Calculated properties

With our DFT code (r2SCAN), we obtain for Si with 5% Ge, doped with 10^16.1 cm⁻³ Al, grown at 580 °C (remark: an upper limit) a log₁₀ of the concentration of compensating charges in cm⁻³ of 12.

With r2SCAN meta-GGA, we obtain for BiPd6Ca (space group P4/mmm, tetragonal) a density of 10.74 g/cm³, a decomposition energy (negative if stable) of 31 meV atom⁻¹, a cohesion energy of 4.01 eV atom⁻¹ and a total density of states (TDOS) at EF of 0.46 per eV per atom.

Calculations on Rh(111)-supported Rh3Ge with an applied strain of −2% at 220 °C with our DFT code (PBE) yield a centre of gravity of the d band of -1.96 eV, a lowest exchange energy Eex with the second layer of 0.45 eV, an E_ads(CO) of -1.75 eV, a wavenumber of the C–O stretching vibration of CO adsorbed atop of 2033 cm⁻¹ and a surface coverage of adsorbed CO of 0.50 ML.

With VASP (PBE), we obtain for Al9Ga27N36:Cd a transition level referenced to the VBM of 0.4777 eV, a log10(cp) of -7.08 cm³/s, a deep-level transient spectroscopy (DLTS) peak temperature of 241 K and a radiative electron capture rate constant of 1.55 10⁻¹³ cm³/s.

Calculations on Ni4GeP (space group P2_1/m, monoclinic) with r2SCAN meta-GGA yield an atomic volume of 11 Å³/atom.

Calculations on Mo2Tb2C3 (space group C2/m, monoclinic) with r2SCAN meta-GGA yield an atomic volume of 15 Å³/atom.

With r2SCAN+rVV10, we obtain for NbScSb (space group Cmcm, orthorhombic) a density of 6.59 g/cm³, a cohesion energy of 5.30 eV atom⁻¹ and a total density of states (TDOS) at EF of 0.542 per eV per atom.

With r2SCAN meta-GGA, we obtain for BaSeS (space group Cc, monoclinic) an atomic volume of 32 Å³/atom.

Calculations on 800 °C-grown GaAs + 10% GaP alloy (anion share 0.5, Mg dopant at 10^16.2 atoms/cm³) with VASP (PBEsol with hybrid band edges) (remark: in holes, at the solubility limit) yield a log₁₀ of the upper limit on doping in cm⁻³ of 18.47.

With PBEsol with the dimer method, we obtain for the Cd PKA in AlAs (ε = −1%) a return barrier Eb of 0.332 eV.

With HSE (25% exact exchange, 33% in cubic BN) defect energies in mass action, we obtain for BP:Be ([Be] = 10^17.4 cm⁻³, growth temperature 1100 °C, anion share 1) a log10 hole carrier concentration (cm-3) of 17.27, a log₁₀ solid solubility (cm⁻³) of 17.99 and a chemical-potential supersaturation of -0.231 eV.

Calculations on the ZrSbH(001) surface (space group P4/nmm, tetragonal) with r2SCAN+rVV10 yield a work function Φ of 4.6 eV.

With r2SCAN meta-GGA, we obtain for Ga10Co2Sc2H (space group Fmm2, orthorhombic) (spin-unpolarized) an atomic volume of 15 Å³/atom.

Calculations on the TiN electrode on 2.75-nm-thick HfO2 and 0.4-nm-thick SiO2 with 1 Sc and 1 Y atoms in the capping plane plus 3 oxygen-plane and 4 contact-plane vacancies with DFT (PBEsol) yield a work of separation of 7.93 J/m².

With r2SCAN meta-GGA, we obtain for SnPt2Sb (space group P-6m2, hexagonal) an atomic volume of 21 Å³/atom.

Calculations on Pd2Ba5H3 (space group C2/m, monoclinic) with r2SCAN meta-GGA yield an enthalpy of formation of -0.5 eV atom⁻¹.

With HSE06 hybrid DFT, we obtain for 2H-cadmium(II) iodide a calculated lowest direct bandgap of 3.55 eV. In experiments on CdI2 (P63mc), the smallest direct gap is 3.8 eV (at an unstated temperature, by optical reflectivity, on a single crystal).

With PBE activation and segregation energies in a Korhonen-type stress, solute and void model, we obtain for a polycrystal of Cu + 0.067% Zr with 120 nm grains separated by Σ5(310) boundaries a log10 of the time-to-failure (TTF) in h of 4.57.

Calculations on 1100 °C-grown MoS2 + 15% MoSe2 alloy (anion share 0.8, Ti dopant at 10^20.52 atoms/cm³) with VASP (PBEsol with hybrid band edges) (remark: in holes, at the solubility limit) yield a log₁₀ of the upper limit on doping in cm⁻³ of 17.00.

Calculations on (Mg, O)-codoped GaSb (10^20.4 and 10^15 cm⁻³, respectively) grown at 475 °C and an anion share of 0.9 with VASP (PBEsol with hybrid band edges) (remark: an upper limit) yield a log₁₀ solid solubility (cm⁻³) of 10.00.

With r2SCAN+D4, we obtain for the CdI(101) surface (space group P2_1/m, monoclinic) a surface formation energy of 0.1 J/m².

Calculations on the AlTlI4(10-1) surface (space group P2_1/m, monoclinic) with band alignment in G0W0 (on r2SCAN's bands) yield a G0W0 ionization potential of the most stable surface of 7.70 eV and an E_vac − E_CBM (G_0W_0) of 2.98 eV.

With r2SCAN meta-GGA, we obtain for Ga4Pt4Nb4H (space group Cmm2, orthorhombic) (spin-unpolarized) an enthalpy of formation of -0.6 eV atom⁻¹.

With r2SCAN meta-GGA, we obtain for Al2ThSi (space group P-3m1, trigonal) an atomic volume of 22 Å³/atom.